- ZnGe (#8): HSE06 hybrid DFT density of electronic states g(E) within roughly 0.2 eV on either side of the Fermi level 0.283 states/eV per atom
- ZnHgSSe (#9): r2SCAN meta-GGA mean separation ⟨d⟩ between mercury and its 4 closest neighbors 2.619 Å, mean separation ⟨d⟩ between zinc and its 4 closest neighbors 2.397 Å
- NaCaIrH6 (#216): DFT (PBEsol) static dielectric constant ε0 9
- MgHgZn2Se4 (#115): r2SCAN meta-GGA (remark: without LO-TO splitting) ω_max(Γ) 319 cm⁻¹
- TiIr7 (Fm-3m), -2% biaxial strain in the (001) plane: OFR2 volume per atom 14 Å³ per atom
- In4Pb3GeTe4 (#8): DFT-LDA calculated VBM–CBM gap 0.0 eV
- Sr2HfO4 (#55), -3% (001) biaxial strain: DFT (PBEsol) (remark: without LO-TO splitting) ω_max(Γ) 659 cm⁻¹
- Zr2SSe2Te (#8), [010] axis strained uniaxially by -1%: r²SCAN+D3(BJ)-ATM volume per atom 27 Å³ per atom
- TiIrRhCd (#216): r²SCAN+SOC density of electronic states g(E) within roughly 0.2 eV on either side of the Fermi level 0.230 states/eV per atom, Fermi velocity averaged over the Fermi surface 3.725 10⁵ m/s
- CsSnO6I (#149): mBEEF electron effective mass 0.59 m₀
- NiCuTe (F-43m), at 15 GPa: HSE06 hybrid DFT wavenumber of the lowest-lying optical phonon at the Brillouin zone centre (negative if imaginary) 154.2 cm⁻¹
- LaPtGa3 (I4mm): PET-OMAD-S (machine-learned potential) (remark: without LO-TO splitting) ω_max(Γ) 223 cm⁻¹
- InZn3GaSe6 (#160): PET-OMAD-S+D3(BJ) (machine-learned potential) volume per atom 23 Å³ per atom
- ZrSnPtTe6 (#8): r²SCAN+D3(BJ) density 7.264 g/cc, mean nearest-neighbour (NN) spacing 2.791 Å, lattice parameter a 20.23 Å, length of lattice vector b 4.044 Å, c 6.540 Å, cell angle beta (conventional cell) 90.00 deg
- Ba2LuAgO4 (#123), in the unit cell of Ba2ScAgO4: DFT (PBEsol) wavenumber of the lowest-lying optical phonon at the Brillouin zone centre (negative if imaginary) -68.43 cm⁻¹
- BeZn3TeS3 (R3m): DFT (PBEsol) calculated VBM–CBM gap 1.5 eV
- cubic KTO: HSE06 hybrid DFT (remark: without LO-TO splitting) ω_max(Γ) 529 cm⁻¹ [lab value: highest zone-centre phonon 838 cm⁻¹ (cubic perovskite, 295 K, infrared reflectance)]
- LiPd2Au9 (#164): OFR2 density of electronic states g(E) within roughly 0.4 eV on either side of the Fermi level 0.326 states/eV per atom
- SnGeS4 (#112): DFT (PBEsol) bulk modulus 25 GPa
- Au2SiBi2 (#11): PET-OMAD-S (machine-learned potential) ΔEf 0.1 eV atom⁻¹
- TaRu5Al4 (#123): DFT (PBEsol) bulk resistivity at room temperature 13 μΩ cm
- AlN (R3m), at 2.5 GPa: MEAM (force field) volume per atom 10 Å³ per atom [lab value: AlN (P63mc) at ambient pressure: volume 10.43 Å³/atom (diffraction)]
- ScIn2N3 (#44): DFT (PBEsol) (remark: doubtful) static dielectric constant ε0 13
- Ba2Cu (#139): r2SCAN meta-GGA volume per atom 40 Å³ per atom